Calculated properties

MgCa$_2$ (P4/mmm, #123) by r2SCAN meta-GGA → unscreened Drude plasma frequency ħω_p 4.56 eV, lowest principal unscreened plasma frequency 4.36 eV, lowest bulk plasmon energy 9.22 eV, quasi-static Q$_{LSPR}$ (−ε$_1$/ε$_2$) at 633 nm 1.6, solar absorptance of an opaque sample 27 %, T$_{vis}$ of a 10 nm film 56 %
CdSnAsP (Cc) by r²SCAN+rVV10 → Pugh ratio (K/G) 2.22, longitudinal elastic wave velocity (v$_l$) 4.36 km/s, transverse wave speed c$_T$ 2.31 km/s, average speed of sound 2.58 km/s, Debye temperature T$_D$ 258 K, κ$_{ph}$,min 0.56 W/m-K
Zn$_7$Au$_2$Pd (P3m1, #156) by r2SCAN meta-GGA → average QTAIM charge of Pd -0.72 e, average QTAIM charge of Au -0.86 e, average QTAIM charge of Zn 0.35 e
C$_4$H$_{12}$Cu$_3$Mo$_2$N$_2$O$_{10}$ (P$\bar{1}$, #2) by HSE06 hybrid DFT → computed bandgap energy 3.5 eV
CoFeScB$_2$ (I$\bar{4}$m2, #119) by r2SCAN meta-GGA → enthalpy of formation -0.5 eV atom⁻¹
UPb$_2$Li$_3$S$_6$ (C2/m, #12) by r2SCAN meta-GGA → electric field gradient (EFG) V$_{zz}$ at lead nuclei 2.71 ×10²¹ V/m², electric field gradient asymmetry η at the lead nucleus 0.64
Ca$_2$IClF$_2$ (P4mm, #99) by r²SCAN+rVV10 → minimum Ca–F interatomic distance 2.30 Å, minimum Ca–Cl interatomic distance 2.95 Å, minimum Ca–I interatomic distance 3.25 Å
Ti$_6$Bi$_7$LaO$_{24}$ (P1, #1) by HSE06 hybrid DFT → computed minimum direct band gap 4.10 eV, computed energy gap including spin-orbit interaction 3.44 eV, computed minimum vertical band gap in the presence of SOC 3.75 eV
descloizite (lead zinc vanadate hydroxide) by r2SCAN meta-GGA → electric field gradient (EFG) V$_{zz}$ at lead nuclei 13.6 ×10²¹ V/m², electric field gradient asymmetry η at the lead nucleus 0.90, electric field gradient (EFG) V$_{zz}$ at zinc nuclei -7.98 ×10²¹ V/m², electric field gradient asymmetry η at the zinc nucleus 0.27, magnitude of the Zn quadrupole coupling constant 23.6 MHz, highest Zn NQR frequency 6.97 MHz
double perovskite TiCoLa$_2$O$_6$ by r²SCAN+U → max. atomic-sphere spin moment m$_s$ 2.61 μ_B, stabilization energy of the best altermagnetic state over the best competing magnetic state -4.3 meV per magnetic atom; vs lab value: ordered moment = 2.88 μB (for Co, 1.5 K, neutron powder diffraction)
CrPt2Si3 (Pmc21) by r2SCAN meta-GGA → bulk elastic modulus 190 GPa
Cu$_2$Y$_2$P$_3$ (C2/m, #12) by r2SCAN meta-GGA → cell volume per atom 18 Å3/atom
RhSbP (P21/c) by r2SCAN meta-GGA → Rh 4d electron count per atom (filled states) 8.3, normalized first moment of the occupied Rh 4d projected density of states about the VBM -3.35 eV, Sb 5s electron count per atom (filled states) 1.6, normalized first moment of the occupied Sb 5s projected density of states about the VBM -9.34 eV, Sb 5p electron count per atom (filled states) 3.1, normalized first moment of the occupied Sb 5p projected density of states about the VBM -3.35 eV
AuPtPdTe$_4$ (Imma, #74) by r²SCAN+rVV10 → average QTAIM charge of Pd -0.13 e, average QTAIM charge of Pt -0.39 e, average QTAIM charge of Au -0.33 e, average QTAIM charge of Te 0.21 e
Cu$_5$Ni$_5$Ca$_2$ (Pmmm, #47) by r2SCAN meta-GGA → enthalpy of formation -0.1 eV atom⁻¹
Mo$_4$ZrNa$_4$O$_{16}$ (I4$_1$/a, #88) by r2SCAN meta-GGA → average QTAIM charge of Na 0.90 e, average QTAIM charge of Zr 2.76 e, average QTAIM charge of Mo 2.74 e, average QTAIM charge of O -1.08 e